Computed values

Li12Mn4SO11 (Amm2), +2% biaxial strain in the (010) plane by GGA-PBEsol (remark: not the ground state; doubtful: the k-mesh, or the interpolation on it, may be too coarse) -> net magnetic moment μ 0.56 μB/atom
Pt7Au (Fm-3m) by EAM (force field) (remark: without LO-TO splitting) -> highest phonon wavenumber at q = 0 (without LO–TO splitting) 159 cm⁻¹
SnGeBi4Se8, nanosheet, +2% in-plane biaxial strain by vdW-DF-cx -> theoretical VBM–CBM gap 0.00 eV
3C-SiC (F-43m), -1% biaxial strain in the (001) plane by RPBE -> theoretical VBM–CBM gap 1.27 eV [lab value: unstrained SiC (β (cubic, 3C), F-43m): band gap 2.3 eV]
wurtzite AlP, (0001)-plane biaxial strain: -1% by GGA-PBEsol -> total (electronic + ionic) dielectric constant 10.6 [lab value: unstrained AlP (zincblende, F-43m): static permittivity 9.8 (298 K)]
ordered AlAs0.5Sb0.5 (Cm), (100)-plane biaxial strain: +0.8% by GGA-PBEsol -> volume 26.3 Å^3/atom
LiGaGe (P63mc), (0001)-plane biaxial strain: -1% by AM05 -> strain energy per atom 1.655 meV atom⁻¹, direction-averaged in-plane stress σip (positive for tension) -1.665 GPa
ZrNbCN (P4/mmm), (001)-plane biaxial strain: +1.2% by GGA-PBE -> average DOS within approximately ±0.2 eV of the Fermi level 0.364 states/eV per atom, mean carrier speed at the Fermi energy 7.823 10⁵ m/s
rutile SnO2 (P42/mnm) by DFT-LDA -> volume 11.7 Å^3/atom [lab value: volume 11.91 Å³/atom (diffraction)]
Mg3Tm (Pm-3m) by DFT-LDA -> net magnetic moment μ 0.31 μB/atom
ordered Ge0.5Si2.5N4 (Pm), +3% strain along the [010] axis, no transverse cell relaxation by PET-OMAD-S (machine-learned potential) -> strain energy per atom 13.62 meV atom⁻¹, uniaxial tensile stress (negative in compression) 13.27 GPa
Zn7Se2Te5 (R3m), (0001)-plane biaxial strain: -2.4% by revTPSS -> electron effective mass m* 0.10 m₀
MgCdGa4O8 (F-43m), -1% biaxial strain in the (001) plane by GGA-PBE -> strain energy per atom 1.265 meV atom⁻¹, direction-averaged in-plane stress σip (positive for tension) -1.667 GPa
Ti3VSi8 (Cm) by PET-OMat-S (machine-learned potential) -> B0 136 GPa
ordered Ge0.5Si0.5C (R3m), (11-20)-plane biaxial strain: +1% by optB88-vdW -> volume 11.6 Å^3/atom
bcc Fe (Im-3m) by rSCAN -> average DOS within approximately ±0.2 eV of the Fermi level 0.761 states/eV per atom, mean carrier speed at the Fermi energy 4.367 10⁵ m/s, degree of spin polarisation around EF -68.21 %, highest spin moment of any atom 2.681 μB [lab value: ordered moment 2.175 μB (α, for Fe, 300 K, spin moment)]
ordered Sc0.5In0.5N (R-3m) by DFT-LDA -> theoretical minimum vertical band gap 2.531 eV
Si4CSn3 (Pm) by DFT-LDA (remark: doubtful: the k-mesh, or the interpolation on it, may be too coarse) -> average DOS within approximately ±0.2 eV of the Fermi level 0.211 states/eV per atom
LiYHf2O6 (P4/mmm) by GGA-PBE -> volume 13.4 Å^3/atom
NbFeSb (F-43m), +6.75% shear strain between [001] and [110] by GW (G₀W₀@PBE) -> theoretical VBM–CBM gap 0.26 eV [lab value: unstrained NbFeSb (F-43m): band gap 0.41 eV (room-temperature FTIR reflectance)]
CdSnF6 (R-3) by GGA-PBE -> electron effective mass m* 0.54 m₀
AgIn4 (Ccce) by GGA-PBE -> formation energy 0.01 eV per atom
rosiaite-type SrSb2O6, (0001)-plane biaxial strain: -3.6% by GGA-PBE (remark: without LO-TO splitting) -> highest phonon wavenumber at q = 0 (without LO–TO splitting) 662 cm⁻¹
Lu2Sc2Sn3 (P-6m2), pressure: 6 GPa by GGA-PBEsol -> volume 26.8 Å^3/atom